Calculated properties

## Ga2S2Se in #109, neutral gallium vacancy defect, 40 atoms/cell
hybrid DFT (HSE06) results
computed widest gap near the Fermi level: 1.702 eV
computed gap between filled and empty levels: 1.702 eV
net spin moment of the cell: 1 μB
largest spin moment on one atom: 0.347 μB

## PtAgCu2 in #139, (100) surface, film 4.0 angstroms in thickness
DFT (PBEsol) results
computed band gap: 0.0 eV

## SrNbNO2 in #99
HISS results
computed widest gap near the Fermi level: 3.844 eV
computed gap between filled and empty levels: 3.844 eV
experiment: SrNbNO2 (alloy, I4/mcm): band gap = 1.9 eV (optical absorption edge)

## beta-Ni2P2O7
hybrid DFT (HSE06) results
remark: not the ground state
lattice constant a: 6.436 Å
lattice constant b: 8.268 Å
lattice constant c: 4.476 Å

## YCuSTe in #14, (010) surface, film 11.0 angstroms in thickness
vdW-DF results
remark: doubtful: it includes the strain energy of another functional's geometry
surface energy: 0.8 J/m²

## BaTiAs2O8 in #12, neutral arsenic vacancy defect, 36 atoms/cell
DFT (PBEsol) results
net spin moment of the cell: 1 μB
largest spin moment on one atom: 0.282 μB

## NaBa3RuO6 in #167, cesium-on-barium substitution, 1 out of 12
MACE-MPA-0 (machine-learned potential) results
remark: not the ground state
substitution energy: 3.2 eV

## Ca2Pd3Sn2 in #160
r2SCAN+SOC results
density of states within about 0.4 eV of the Fermi level: 0.506 states/eV per atom

## ErOs2Si2 in I4/mmm, (100) surface, 6.2 Å film
DFT (PBEsol) results
magnetic moment: 0.5 μB per atom

## Pd2AuAg2In2 in C2/m, (100) surface, 4.6 Å film
hybrid DFT (HSE06) results
computed band gap: 0.0 eV

## La3YO6 in P-6m2, neutral O vacancy, 30-atom cell, from the pure elements
hybrid DFT (HSE06) results
remark: doubtful: it includes the strain energy of another functional's geometry
formation energy: 6.1 eV

## Po3Se in #229
PBEsol+SOC results
computed band gap: 0.0 eV